Computed values

VO(PO4) [C2/m] by r²SCAN+rVV10 => average volume per atom 12.2 Å³/atom; vs measured: VO(PO4) (Pnma): volume = 11.87 Å³/atom (diffraction)
spinel magnesium scandium selenide by r2SCAN => electron band mass 0.57 m_e
CaThNb₂O₈ [C2] by r²SCAN with independent particles and HSE06's gap, at 589 nm => refractive index at 589 nm 2.13
LiMg₂Tl [Fm3̄m] by PBEsol => Allen–Dynes logarithmic average frequency 6.5 meV, London magnetic penetration depth of the defect-free crystal 54 nm, superconducting coherence length in the clean limit 1061 nm, electron–phonon coupling constant times mean square phonon energy 106 meV²
CeThO₄ [P4/mmm] by r²SCAN+D4 => average volume per atom 14.0 Å³/atom
wurtzite magnesium selenide [P6₃mc] by r²SCAN+rVV10 => static relative permittivity ε_s entering the polaron model 6.7
Sr2CoScPO3 [P4/nmm] by r2SCAN => average volume per atom 15.4 Å³/atom
Zr2Cu [I4/mmm] by PBE => magnetic moment per atom 0.00 μ_B/atom